Simulation summary

compound; space group; case; method; remark; result; experiment
RbAgS; P4/nmm; -; GGA-PBEsol; doubtful; hole conductivity effective mass (directional harmonic mean) 0.848 m0; -
Ba2PbSnF8; P4mm; -; PBE+D3(BJ); -; atomic volume 17.8 A^3/atom; -
Cu2O; Pn-3m; +1.5% biaxial strain in the (001) plane; PET-OMat-S (machine-learned potential); -; atomic volume 13.1 A^3/atom; unstrained Cu2O (Pn-3m): volume 12.96 Å³/atom (diffraction)
La4N2Se3; Pnnm; on the lattice of La4N2S3; GGA-PBE; -; CBM effective mass 0.89 m0; -
Pb2TiSnO6; I4mm; -; SevenNet-l3i5 (machine-learned potential); without LO-TO splitting; highest optical phonon frequency at Γ 743 1/cm; -
TiAu2; I4/mmm; -; LAK; -; total magnetic moment per atom 0.16 μB/atom; -
SrCaAsBr; P4/mmm; -; WC; -; bulk modulus K 42 GPa; -
perovskite KNiF3; Pm-3m; +1.6% biaxial strain in the (001) plane; RPBE; doubtful; atomic volume 14.2 A^3/atom; -
Fe3Co3Ni2; Pmmm; -; EAM (force field); -; "Voigt–Reuss–Hill shear modulus 51.42 GPa; modulus of elasticity (Hill average) 138.6 GPa; Voigt-Reuss-Hill Poisson ratio ν_VRH 0.347; aggregate compressional wave velocity V_P 5.084 km s⁻¹; polycrystalline transverse sound velocity 2.459 km s⁻¹; Debye characteristic temperature from elastic data 367.0 K"; -
CoMo2; Fmmm; -; vdW-DF-cx; without LO-TO splitting; highest optical phonon frequency at Γ 267 1/cm; -
PbMg2SeTe2; Imm2; -; r²SCAN; -; longest Te–X distance (X = first-shell neighbor) 3.121 Å; -
ordered Al0.25In0.5Ga0.25As; P-42m; +0.8% uniaxial strain along [001]; HSE06@PBE; -; theoretical bandgap 0.94 eV; -
wolframite NiWO4; -; no spin; PBEsol+U; doubtful: it includes the strain energy of another functional's geometry; ΔE relative to the ferromagnetic (FM) start 2234 meV per Ni atom; -
TiVS4; P-3m1; -2.4% biaxial strain in the (0001) plane, other dimensions held; PBE+D3(BJ); -; total magnetic moment per atom 0.07 μB/atom; -
ordered In0.75Ga0.125Al0.125N; Pm; at 6 GPa; PET-MAD-S 1.6 (machine-learned potential); -; atomic volume 13.8 A^3/atom; -
3C-SiC; -; +3% biaxial strain in the (110) plane; Vashishta (force field); -; "E_strained − E_unstrained 24.57 meV per atom; average in-plane normal stress (+ tensile, − compressive) 12.12 GPa"; -